Simulation summary

orthorhombic BN (#42) was studied in HSE06@PBE, where its calculated minimum direct band gap equals 5.911 eV. Experimentally, BN (hexagonal layered, P63/mmc) has a smallest direct gap of 6.36 eV (film, 300 K, photocurrent excitation spectroscopy).

An ultrathin sheet of monoclinic SnGeSSe (#6) (2 layers thick) was studied in HSE, where its calculated minimum direct band gap equals 1.642 eV.

Within GGA-PBE, rocksalt KF (110) (16.9 Å thick film) is found to have a calculated minimum direct band gap of 4.883 eV. In the lab, bulk KF (Fm-3m) shows a band gap of 11.0 eV.

An ultrathin sheet of rhombohedral Bi2Te2S (#166) (thickness 1 layer) was studied in LDA, where its calculated minimum direct band gap equals 1.147 eV. Experimentally, bulk Bi2Te2S (R-3m) has a band gap of 0.22 eV (polycrystal, from the Seebeck coefficient against temperature).

zincblende AlAs (#216) was studied in vdW-DF, where its calculated minimum direct band gap equals 1.646 eV. In the lab, it shows a smallest direct gap of 3.02 eV (zincblende, 300 K).

Within HSE06@PBE, orthorhombic GaAl2PAs2 (100) (#44) (5.9 Å thick film) is found to have a calculated minimum direct band gap of 1.250 eV.

Within r²SCAN, the (10-10) surface of Cd3Se2Te (P63mc) (7.6 Å film) is found to have a calculated minimum direct band gap of 1.463 eV.

Within HSE06@PBE, monoclinic Bi2Sb2S3Te3 (#8) is found to have a calculated minimum direct band gap of 0.384 eV.

orthorhombic ordered Si1.5Ge0.5C (110) (#20) (13.6 Å thick film) was studied in GGA-PBEsol, where its calculated minimum direct band gap equals 0.643 eV.

orthorhombic ordered Sn0.5Ge0.5N (010) (#46) (3.8 Å thick film) was studied in SCAN, where its calculated minimum direct band gap equals 1.332 eV.

Within GGA-PBEsol, trigonal AlGaCu2O4 (11-20) (#164) (5.9 Å thick film) is found to have a calculated minimum direct band gap of 0.959 eV.

monoclinic ordered SnS0.5Te0.5 (010) (#8) (6.4 Å thick film) was studied in HSE (remark: doubtful: the step to a band edge, which was taken from another method's bands, may not hold here), where its calculated minimum direct band gap equals 0.611 eV.

trigonal AlIn2P2As (11-20) (#156) (8.3 Å thick film) was studied in PBE0@PBE, where its calculated minimum direct band gap equals 2.691 eV.

Within HSE, monoclinic TiS3 (#11) is found to have a calculated minimum direct band gap of 1.116 eV. Experimentally, it has a band gap of 1.3 eV.

Within PBE+D3(BJ), beta-Si3N4 (0001) (#176) (7.3 Å thick film) is found to have a calculated minimum direct band gap of 1.775 eV. As measured, bulk Si3N4 (cubic spinel, Fd-3m) has a band gap of 4.8 eV (powder, soft X-ray absorption and emission spectroscopy).

The (010) surface of SnSi5 (Imm2) (11.9 Å film, hydrogen-capped) was studied in r2SCAN+rVV10, where its calculated minimum direct band gap equals 0.784 eV.

rhombohedral GaInPAs (11-20) (#160) (10.4 Å thick film) was studied in HSE06@PBE, where its calculated minimum direct band gap equals 1.585 eV.

Within PBE+D3, stishovite (SiO2) is found to have a calculated minimum direct band gap of 5.297 eV. When it is measured, the optical gap is 8.75 eV (single crystal, 290 K, optical absorption threshold).

monoclinic SnZrS4 (#12) was studied in r2SCAN+rVV10, where its calculated minimum direct band gap equals 0.870 eV.

rhombohedral Ca2NI (#166) was studied in HSE06@PBE, where its calculated minimum direct band gap equals 3.574 eV.

monoclinic Ca4CTeI2 (#12) was studied in GGA-PBEsol, where its calculated minimum direct band gap equals 1.110 eV.

monoclinic Sb2SeTe2 (010) (#12) (6.3 Å thick film) was studied in GGA-PBE, where its calculated minimum direct band gap equals 0.314 eV. In experiments on bulk Sb2SeTe2 (alloy, R-3m), the band gap is 0.42 eV (98 K, FTIR).

The (010) surface of Ga3PAs2 (Imm2) (18.0 Å film) was studied in HSE06@PBE, where its calculated minimum direct band gap equals 1.628 eV.

orthorhombic ordered Ge0.5Si0.5O2 (010) (#65) (9.2 Å thick film) was studied in PBE0@PBE, where its calculated minimum direct band gap equals 4.705 eV.

Within HSE, an ultrathin sheet of rhombohedral Sb2Se3 (3 layers thick) is found to have a calculated minimum direct band gap of 0.382 eV. In experiments on bulk Sb2Se3 (orthorhombic, Pnma), the smallest direct gap is 1.17 eV (298 K).

chalcopyrite InLiTe2 was studied in HSE06@PBE, where its calculated minimum direct band gap equals 2.060 eV. Experiment gives InLiTe2 (I-42d) a band gap of 1.5 eV (tetragonal, direct).

Within HSE06@PBE, the (111) surface of fluorite-type SrCl2 (Fm-3m) (16.0 Å film) is found to have a calculated minimum direct band gap of 6.917 eV. Experiment gives bulk SrCl2 (Fm-3m) a band gap of 7.5 eV.

Within r²SCAN, the (100) surface of BiCuSeO (P4/nmm) (7.9 Å film) is found to have a calculated minimum direct band gap of 0.736 eV.

tetragonal ordered AlP0.5As0.5 (100) (#115) (6.0 Å thick film) was studied in PBE+D3, where its calculated minimum direct band gap equals 0.555 eV.

An ultrathin sheet of α-GeS (thickness 1 layer) was studied in r²SCAN, where its calculated minimum direct band gap equals 2.063 eV. Experiment gives bulk GeS (Pnma) a smallest direct gap of 1.6 eV (single crystal, room-temperature absorption).

trigonal YLuO3 (11-20) (#156) (7.2 Å thick film) was studied in HSE06@PBE, where its calculated minimum direct band gap equals 4.517 eV.

A sheet of 4H-SnS2 (P63mc) (3 layers) was studied in HSE, where its calculated minimum direct band gap equals 2.521 eV. When bulk SnS2 (CdI2 type (C6), P-3m1) is measured, the smallest direct gap is 2.88 eV (direct transition, optical absorption).